{"formula": "Zr2N2O", "sg": "I4/mmm", "xc": "DFT-PBE", "isotropic shear modulus μ (Hill approximation) [GPa]": 38.85, "Young's modulus (Voigt–Reuss–Hill average) [GPa]": 107.2, "maximum zone-centre phonon frequency ω_max of the modelled cell [cm^-1]": 800.7, "polycrystalline Poisson's ratio ν (Hill average)": 0.380, "polycrystalline longitudinal sound velocity [km/s]": 6.919, "polycrystalline transverse sound velocity [km/s]": 3.048}
{"formula": "WMg6SO12", "sg": "R-3", "xc": "DFT-PBEsol", "isotropic shear modulus μ (Hill approximation) [GPa]": 79.22, "Young's modulus (Voigt–Reuss–Hill average) [GPa]": 202.1, "single-crystal elastic constant C11 [GPa]": 257.8, "single-crystal elastic constant C12 [GPa]": 84.04, "single-crystal elastic constant C13 [GPa]": 104.1}
{"formula": "Ca2TaSnO6 (calcium tantalum tin oxide)", "sg": "P4/mmm", "xc": "SevenNet-l3i5 (machine-learned potential)", "isotropic shear modulus μ (Hill approximation) [GPa]": 54.96, "Young's modulus (Voigt–Reuss–Hill average) [GPa]": 145.1, "single-crystal elastic constant C11 [GPa]": 204.6, "single-crystal elastic constant C12 [GPa]": 128.4, "single-crystal elastic constant C13 [GPa]": 60.52, "single-crystal elastic constant C33 [GPa]": 304.6}
{"formula": "Ta3Al5 intermetallic", "sg": "Pmmm", "xc": "PET-OMAD-S (machine-learned potential)", "isotropic shear modulus μ (Hill approximation) [GPa]": 85.80, "Young's modulus (Voigt–Reuss–Hill average) [GPa]": 214.5, "polycrystalline Poisson's ratio ν (Hill average)": 0.250, "polycrystalline longitudinal sound velocity [km/s]": 5.405, "polycrystalline transverse sound velocity [km/s]": 3.120, "θD^el [K]": 409.6}
{"formula": "Y3Sc3InN7 (yttrium scandium indium nitride)", "sg": "R3m", "xc": "PET-OMat-S (machine-learned potential)", "isotropic shear modulus μ (Hill approximation) [GPa]": 110.0, "Young's modulus (Voigt–Reuss–Hill average) [GPa]": 270.5, "single-crystal elastic constant C11 [GPa]": 326.7, "single-crystal elastic constant C12 [GPa]": 93.40, "single-crystal elastic constant C13 [GPa]": 81.26, "single-crystal elastic constant C33 [GPa]": 336.3}
{"formula": "K4PtNiH4 (potassium platinum nickel hydride)", "sg": "P4/mmm", "xc": "MACE-MPA-0+D3(BJ) (machine-learned potential)", "isotropic shear modulus μ (Hill approximation) [GPa]": 9.01, "Young's modulus (Voigt–Reuss–Hill average) [GPa]": 23.04, "single-crystal elastic constant C11 [GPa]": 28.67, "single-crystal elastic constant C12 [GPa]": 17.55, "single-crystal elastic constant C13 [GPa]": 7.53, "single-crystal elastic constant C33 [GPa]": 34.24}
{"formula": "InGaN2 (indium gallium nitride)", "sg": "P3m1", "xc": "DFT-PBE", "isotropic shear modulus μ (Hill approximation) [GPa]": 69.39, "Young's modulus (Voigt–Reuss–Hill average) [GPa]": 178.4, "single-crystal elastic constant C11 [GPa]": 231.1, "single-crystal elastic constant C12 [GPa]": 92.94, "single-crystal elastic constant C13 [GPa]": 79.28}
{"formula": "BiScN2 (bismuth scandium nitride)", "sg": "C2/m", "xc": "PET-MAD-S 1.6+D3(BJ) (machine-learned potential)", "isotropic shear modulus μ (Hill approximation) [GPa]": 99.67, "Young's modulus (Voigt–Reuss–Hill average) [GPa]": 244.7}
{"formula": "BiIn2SbTe6", "sg": "R3m", "xc": "SevenNet-0+D3(BJ) (machine-learned potential)", "isotropic shear modulus μ (Hill approximation) [GPa]": 9.15, "Young's modulus (Voigt–Reuss–Hill average) [GPa]": 25.57, "polycrystalline Poisson's ratio ν (Hill average)": 0.397}
{"formula": "rutile SnO2", "sg": "P42/mnm", "xc": "DFT-PBEsol", "isotropic shear modulus μ (Hill approximation) [GPa]": 89.48, "Young's modulus (Voigt–Reuss–Hill average) [GPa]": 232.6, "single-crystal elastic constant C11 [GPa]": 233.2, "single-crystal elastic constant C12 [GPa]": 164.2, "single-crystal elastic constant C13 [GPa]": 144.7, "single-crystal elastic constant C33 [GPa]": 409.7, "measured": "shear modulus 101.67 GPa (rutile, 298 K, Hill average from single-crystal constants, ultrasonic pulse), Young's modulus 263 GPa (298 K), C11 261.7 GPa (cassiterite (rutile structure), 298 K), C12 177.2 GPa (cassiterite (rutile structure), 298 K), C13 156 GPa (single crystal, ultrasonic pulse superposition), C33 449.6 GPa (single crystal)"}
{"formula": "Sc5InN6 (scandium indium nitride)", "sg": "P2/m", "xc": "PET-MAD-S 1.6 (machine-learned potential)", "isotropic shear modulus μ (Hill approximation) [GPa]": 145.4, "Young's modulus (Voigt–Reuss–Hill average) [GPa]": 348.3, "polycrystalline Poisson's ratio ν (Hill average)": 0.197, "polycrystalline longitudinal sound velocity [km/s]": 8.701, "polycrystalline transverse sound velocity [km/s]": 5.343, "θD^el [K]": 777.6}
{"formula": "InN (indium nitride)", "xc": "PBE+D3(BJ)", "remark": "doubtful", "isotropic shear modulus μ (Hill approximation) [GPa]": 51.82, "Young's modulus (Voigt–Reuss–Hill average) [GPa]": 136.4, "single-crystal elastic constant C11 [GPa]": 200.6, "single-crystal elastic constant C12 [GPa]": 96.66, "single-crystal elastic constant C13 [GPa]": 78.07, "single-crystal elastic constant C33 [GPa]": 206.3, "measured": "C12 104 GPa (wurtzite, 300 K); InN (P63mc): C11 225 GPa (film, grazing-incidence inelastic x-ray scattering), C13 108 GPa (film, grazing-incidence inelastic x-ray scattering), C33 265 GPa (film, grazing-incidence inelastic x-ray scattering)"}
{"formula": "Mn2ZnTe3 (manganese zinc telluride)", "sg": "P-3m1", "xc": "MACE-MPA-0 (machine-learned potential)", "isotropic shear modulus μ (Hill approximation) [GPa]": 24.16, "Young's modulus (Voigt–Reuss–Hill average) [GPa]": 61.98, "single-crystal elastic constant C11 [GPa]": 79.26, "single-crystal elastic constant C12 [GPa]": 28.49, "single-crystal elastic constant C13 [GPa]": 33.91, "single-crystal elastic constant C33 [GPa]": 76.18}
{"formula": "Sc2InYN4 (scandium indium yttrium nitride)", "sg": "P4/mmm", "xc": "SevenNet-0 (machine-learned potential)", "isotropic shear modulus μ (Hill approximation) [GPa]": 94.04, "Young's modulus (Voigt–Reuss–Hill average) [GPa]": 240.4, "single-crystal elastic constant C11 [GPa]": 310.4, "single-crystal elastic constant C12 [GPa]": 102.9, "single-crystal elastic constant C13 [GPa]": 126.3, "single-crystal elastic constant C33 [GPa]": 292.1}
{"formula": "LuYSi2O7", "sg": "C2", "xc": "DFT-PBEsol", "isotropic shear modulus μ (Hill approximation) [GPa]": 62.46, "Young's modulus (Voigt–Reuss–Hill average) [GPa]": 164.3, "polycrystalline Poisson's ratio ν (Hill average)": 0.316, "polycrystalline longitudinal sound velocity [km/s]": 6.721, "polycrystalline transverse sound velocity [km/s]": 3.489}
{"formula": "GaAlP2 (gallium aluminum phosphide)", "sg": "P3m1", "xc": "MACE-MPA-0+D3(BJ) (machine-learned potential)", "isotropic shear modulus μ (Hill approximation) [GPa]": 42.97, "Young's modulus (Voigt–Reuss–Hill average) [GPa]": 111.7, "single-crystal elastic constant C11 [GPa]": 154.1, "single-crystal elastic constant C12 [GPa]": 71.95, "single-crystal elastic constant C13 [GPa]": 48.80, "single-crystal elastic constant C33 [GPa]": 192.8}
{"formula": "HfMg2GeO6", "sg": "R3", "xc": "DFT-PBE", "isotropic shear modulus μ (Hill approximation) [GPa]": 79.25, "Young's modulus (Voigt–Reuss–Hill average) [GPa]": 201.5, "single-crystal elastic constant C11 [GPa]": 296.0, "single-crystal elastic constant C12 [GPa]": 124.8, "single-crystal elastic constant C13 [GPa]": 71.17}
{"formula": "Cd2SSe", "sg": "P-4m2", "xc": "DFT-PBE", "isotropic shear modulus μ (Hill approximation) [GPa]": 16.01, "Young's modulus (Voigt–Reuss–Hill average) [GPa]": 43.33, "single-crystal elastic constant C11 [GPa]": 76.00, "single-crystal elastic constant C12 [GPa]": 28.82, "single-crystal elastic constant C13 [GPa]": 43.19}
{"formula": "Hg4STe2Se", "sg": "Pmm2", "xc": "MACE-MPA-0 (machine-learned potential)", "isotropic shear modulus μ (Hill approximation) [GPa]": 13.98, "Young's modulus (Voigt–Reuss–Hill average) [GPa]": 37.37, "polycrystalline Poisson's ratio ν (Hill average)": 0.337, "polycrystalline longitudinal sound velocity [km/s]": 2.781, "polycrystalline transverse sound velocity [km/s]": 1.379, "θD^el [K]": 143.7}
{"formula": "HfGe2SiO8", "sg": "C2", "xc": "PET-OMat-S (machine-learned potential)", "isotropic shear modulus μ (Hill approximation) [GPa]": 18.96, "Young's modulus (Voigt–Reuss–Hill average) [GPa]": 34.30, "polycrystalline Poisson's ratio ν (Hill average)": -0.095, "polycrystalline longitudinal sound velocity [km/s]": 3.069, "polycrystalline transverse sound velocity [km/s]": 2.262, "θD^el [K]": 277.2}
{"formula": "In4PAs3", "sg": "P3m1", "xc": "PET-OMat-S (machine-learned potential)", "isotropic shear modulus μ (Hill approximation) [GPa]": 26.20, "Young's modulus (Voigt–Reuss–Hill average) [GPa]": 66.83, "single-crystal elastic constant C11 [GPa]": 86.36, "single-crystal elastic constant C12 [GPa]": 35.95, "single-crystal elastic constant C13 [GPa]": 24.99, "single-crystal elastic constant C33 [GPa]": 101.9}
{"formula": "VOS", "sg": "Pmn2_1", "xc": "MACE-MPA-0 (machine-learned potential)", "remark": "doubtful: it relaxed to a cell whose proportions differ from the given one's by over 8%", "isotropic shear modulus μ (Hill approximation) [GPa]": 37.75, "Young's modulus (Voigt–Reuss–Hill average) [GPa]": 96.31}
{"formula": "HCrO2", "sg": "Pnma", "xc": "DFT-PBE", "isotropic shear modulus μ (Hill approximation) [GPa]": 84.75, "Young's modulus (Voigt–Reuss–Hill average) [GPa]": 210.8, "polycrystalline Poisson's ratio ν (Hill average)": 0.243, "polycrystalline longitudinal sound velocity [km/s]": 7.683, "polycrystalline transverse sound velocity [km/s]": 4.475, "θD^el [K]": 728.9}
{"formula": "Co3Ni2Si10 (cobalt nickel silicide)", "sg": "Immm", "xc": "PET-OMat-S (machine-learned potential)", "isotropic shear modulus μ (Hill approximation) [GPa]": 54.80, "Young's modulus (Voigt–Reuss–Hill average) [GPa]": 147.1, "polycrystalline Poisson's ratio ν (Hill average)": 0.342, "polycrystalline longitudinal sound velocity [km/s]": 6.801, "polycrystalline transverse sound velocity [km/s]": 3.334, "θD^el [K]": 475.2}
{"formula": "HfSi3O8", "sg": "Immm", "xc": "SevenNet-l3i5 (machine-learned potential)", "isotropic shear modulus μ (Hill approximation) [GPa]": 130.5, "Young's modulus (Voigt–Reuss–Hill average) [GPa]": 332.6}
{"formula": "In2AlAs3 (indium aluminum arsenide)", "sg": "P3m1", "xc": "PET-OMAD-S+D3(BJ) (machine-learned potential)", "isotropic shear modulus μ (Hill approximation) [GPa]": 27.37, "Young's modulus (Voigt–Reuss–Hill average) [GPa]": 71.72, "single-crystal elastic constant C11 [GPa]": 105.3, "single-crystal elastic constant C12 [GPa]": 44.93, "single-crystal elastic constant C13 [GPa]": 37.56, "single-crystal elastic constant C33 [GPa]": 115.9}
{"formula": "Ti3Co2Ni2Si5", "sg": "Pmm2", "xc": "MACE-MPA-0 (machine-learned potential)", "isotropic shear modulus μ (Hill approximation) [GPa]": 49.59, "Young's modulus (Voigt–Reuss–Hill average) [GPa]": 133.8}
{"formula": "Na2NiAs2 (sodium nickel arsenide)", "sg": "Cmcm", "xc": "MACE-MPA-0 (machine-learned potential)", "isotropic shear modulus μ (Hill approximation) [GPa]": 13.92, "Young's modulus (Voigt–Reuss–Hill average) [GPa]": 36.00, "polycrystalline Poisson's ratio ν (Hill average)": 0.293, "polycrystalline longitudinal sound velocity [km/s]": 3.525, "polycrystalline transverse sound velocity [km/s]": 1.908, "θD^el [K]": 225.9}
{"formula": "Ca2HfRuO6 (calcium hafnium ruthenium oxide)", "sg": "C2/m", "xc": "SevenNet-0 (machine-learned potential)", "isotropic shear modulus μ (Hill approximation) [GPa]": 62.34, "Young's modulus (Voigt–Reuss–Hill average) [GPa]": 165.4, "polycrystalline Poisson's ratio ν (Hill average)": 0.326, "polycrystalline longitudinal sound velocity [km/s]": 6.316, "polycrystalline transverse sound velocity [km/s]": 3.207, "θD^el [K]": 461.3}
{"formula": "Pb2SnSe3", "sg": "P-3m1", "xc": "DFT-PBE", "isotropic shear modulus μ (Hill approximation) [GPa]": 27.94, "Young's modulus (Voigt–Reuss–Hill average) [GPa]": 69.92, "single-crystal elastic constant C11 [GPa]": 82.06, "single-crystal elastic constant C12 [GPa]": 23.55, "single-crystal elastic constant C13 [GPa]": 34.98, "single-crystal elastic constant C33 [GPa]": 70.88}
{"formula": "MoGeO4", "sg": "Cmmm", "xc": "SevenNet-0 (machine-learned potential)", "remark": "doubtful: it relaxed to a cell whose proportions differ from the given one's by over 8%", "isotropic shear modulus μ (Hill approximation) [GPa]": 62.84, "Young's modulus (Voigt–Reuss–Hill average) [GPa]": 170.9, "polycrystalline Poisson's ratio ν (Hill average)": 0.360, "polycrystalline longitudinal sound velocity [km/s]": 6.989, "polycrystalline transverse sound velocity [km/s]": 3.268, "θD^el [K]": 493.4}
{"formula": "Hg4Se3Te", "sg": "P3m1", "xc": "DFT (LDA)", "isotropic shear modulus μ (Hill approximation) [GPa]": 13.90, "Young's modulus (Voigt–Reuss–Hill average) [GPa]": 38.36, "single-crystal elastic constant C11 [GPa]": 72.35, "single-crystal elastic constant C12 [GPa]": 47.31, "single-crystal elastic constant C13 [GPa]": 38.28, "single-crystal elastic constant C33 [GPa]": 85.98}